Calculated properties

GFN1-xTB (tight binding) gives ordered Si0.5Sn0.5 (#186) a bulk modulus B0 of 64 GPa.
PET-OMat-S (machine-learned potential) gives antifluorite Ir2P a bulk modulus B0 of 272 GPa. In the lab, it shows a bulk modulus of 306 GPa (cubic anti-fluorite (CaF2-type), 300 K, synchrotron powder XRD in diamond anvil cell).
optB88-vdW gives YGa3 (#221) (on the lattice of YAl3) a bulk modulus B0 of 69 GPa.
DFT (LDA) gives B1 ZnSe a bulk modulus B0 of 99 GPa. In the lab, ZnSe (cubic, F-43m) shows a bulk modulus of 59.5 GPa (single crystal, 298 K, from single-crystal elastic constants at constant E).
PET-OMat-S (machine-learned potential) predicts that FeCoPt3Ni3 (Pmm2) has a bulk modulus B0 of 143 GPa.
MACE-MPA-0 (machine-learned potential) predicts that MnRu3Pt2Pd2 (#47) (remark: not the ground state) has a bulk modulus B0 of 234 GPa.
EAM (force field) predicts that Co2Pt2PdNi (#12) has a bulk modulus B0 of 219 GPa.
DFT-PBEsol gives fcc Cu a bulk modulus B0 of 165 GPa. Experimentally, it has a bulk modulus of 133 GPa (fcc).
DFT (LDA) gives gamma-GeTe (Pnma) (remark: doubtful: this method may have relaxed the cell to another structure than the given one) a bulk modulus B0 of 53 GPa. Experimentally, GeTe (R3m) has a bulk modulus of 35 GPa (synchrotron powder XRD in a diamond anvil cell).
optB86b-vdW gives Co (#225) a bulk modulus B0 of 227 GPa. Experimentally, it has a bulk modulus of 182 GPa (300 K).
PET-OMAD-S (machine-learned potential) predicts that Pt2Pd2GeSi3 (#6) has a bulk modulus B0 of 164 GPa.
DFT-PBE gives KLiTa2O6 (Cmmm) a bulk modulus B0 of 144 GPa.
PET-OMat-S (machine-learned potential) gives InAl4As3Sb2 (#160) a bulk modulus B0 of 54 GPa.
EAM (force field) predicts that PdCo3 (Pmmm) has a bulk modulus B0 of 176 GPa.
DFT-PBE gives hexagonal diamond (C) a bulk modulus B0 of 435 GPa. When C (diamond, Fd-3m) is measured, the bulk modulus is 442 GPa (isothermal).
MACE-MPA-0 (machine-learned potential) gives MgCdCo2O4 (#6) a bulk modulus B0 of 117 GPa.